Simulation summary

At the r²SCAN+rVV10 level, monoclinic Mn2Rb3O4 (space group C2) shows a ρ_calc of 4.26 g/cm^3, an energy above the convex hull of competing phases of 69 meV per atom and a cohesive energy (E_coh) of 4.07 eV per atom. At the r2SCAN meta-GGA level, rhombohedral NiSr9 (space group R3m) shows an average volume per atom of 50.8 A^3/atom. According to r²SCAN+rVV10, elpasolite Cs2LiLaBr6 (space group Fm-3m) has a ρ_calc of 4.22 g/cm^3, an energy above the convex hull of competing phases of 14 meV per atom and a cohesive energy (E_coh) of 3.74 eV per atom. As measured, Cs2LiLaBr6 (elpasolite, Fm-3m) has a density of 4.2 g/cm³ (single crystal, Ce-doped). According to DFT (PBE), GdAgTl (space group P63/mmc) has a formation energy of -0.31 eV per atom. According to r2SCAN meta-GGA, Li3Ti4O9 (space group Cm) has a ρ_calc of 3.66 g/cm^3, an energy above the convex hull of competing phases of 64 meV per atom, a cohesive energy (E_coh) of 6.05 eV per atom and a density of states at the Fermi level of 0.26 per eV per atom. At the r²SCAN+rVV10 level, AgCrP2S6 (space group P2/c) shows a theoretical Eg^dir of 1.59 eV. Measurements on it find an optical gap of 1.32 eV (300 K, absorption onset from transmission and reflection). According to HSE06 hybrid DFT, Cs2InGaBr6 (space group Fm-3m) has a theoretical Eg^dir of 1.56 eV. According to r²SCAN+rVV10, monoclinic VFeF8 (space group P21) has an average volume per atom of 13.3 A^3/atom. At the constrained RPA (on r²SCAN's bands without spin) level, titanite-type MnSi2O5 (bands: r2scan) shows a Hubbard parameter U of the frontier d bands in the constrained random-phase approximation of 5.8 eV, a JH (cRPA, frontier d bands) of 0.55 eV, a cRPA U/W ratio of the frontier d bands of 2.59 and a ratio of the intersite electron-transfer energy cost to the hopping-induced orbital broadening of 13.90. According to r2SCAN meta-GGA, CaLu2H6 (space group I4/mmm) has a ρ_calc of 6.57 g/cm^3, an energy above the convex hull of competing phases of 29 meV per atom, a cohesive energy (E_coh) of 3.45 eV per atom and a density of states at the Fermi level of 0.21 per eV per atom. According to r2SCAN meta-GGA, Cs5Al2F11 (space group P4mm) has a formation energy of -3.38 eV per atom. According to r2SCAN meta-GGA, orthorhombic Be3O2F2 (space group Cmc21) has a ρ_calc of 2.80 g/cm^3, an energy above the convex hull of competing phases of 33 meV per atom and a cohesive energy (E_coh) of 5.86 eV per atom.